With DFT (LDA), we obtain for hexagonal YMgAl in P-62m a volume of 22.4 Å^3/atom.
With DFT-r2SCAN, we obtain for trigonal TaRu2B2 in P3_1 a volume of 11.2 Å^3/atom.
With DFT-r2SCAN, we obtain for hexagonal Na3AsS4 (sodium thioarsenate) in P6_3mc a volume of 27.2 Å^3/atom.
Calculations on γ-sodium fluoroberyllate in Pnma with r²SCAN+rVV10 yield a volume of 12.1 Å^3/atom. In experiments on it, the volume is 12.49 Å³/atom (diffraction).
Calculations on tetragonal LaIr2Ge2 in I4/mmm with DFT-r2SCAN yield a volume of 18.7 Å^3/atom.
Calculations on orthorhombic NaCaN2 in Imm2 with DFT-r2SCAN yield a volume of 14.5 Å^3/atom.
Calculations on tetragonal SrZnPF in P4/nmm with DFT-HSE06 yield a volume of 18.4 Å^3/atom. As measured, it has a volume of 18.31 Å³/atom (diffraction).
Calculations on rhombohedral NaGeH(OH) in R-3m with r²SCAN+rVV10 yield a volume of 13.7 Å^3/atom.
Calculations on trigonal NaVMoO6 in P3 (treated as non-magnetic) with DFT-r2SCAN yield a volume of 12.8 Å^3/atom.
With r²SCAN+rVV10, we obtain for trigonal KAgMgTe2 in P3m1 a volume of 31.0 Å^3/atom.
Calculations on CoSe2Cl2 in P2/m with r²SCAN+rVV10 yield a volume of 21.5 Å^3/atom.
Calculations on Li12Zn3Al3Sn2 in R3m with DFT-r2SCAN yield a volume of 15.9 Å^3/atom.
With DFT-PBEsol, we obtain for PON in P-62c a volume of 14.8 Å^3/atom.
With r²SCAN+rVV10, we obtain for orthorhombic Pb3Ti2O7 in Imm2 a volume of 14.3 Å^3/atom.
Calculations on tetragonal Th2O2Te in I4/mmm with DFT-PBEsol yield a volume of 20.1 Å^3/atom.
With r²SCAN+rVV10, we obtain for monoclinic P2SeS2 in C2 a volume of 23.9 Å^3/atom.